Simulation summary

crystal  space group  system  theory  remark  CBM depth below vacuum [eV]  experiment
zinc-blende ZnS  F-43m  (110) surface, 3.8 Å film  PBE  -  3.19  electron affinity = 3.8 eV ((110) face, photoemission ionisation energy minus band gap)
zinc-blende InP  F-43m  (110) surface, 4.2 Å film  LDA  -  3.92  electron affinity = 4.38 eV (single crystal, (110) face, photoelectric threshold minus gap)
InGaSSe  -  Ge_Ga in a sheet, 1/9 substitution  HSE06  doubtful: the k-mesh, or the interpolation on it, may be too coarse  4.83  -
monoclinic Cd4S2SeTe  Cm  (0 1 0) facet, d_slab = 6.4 Å  HSE06@PBE  -  3.76  -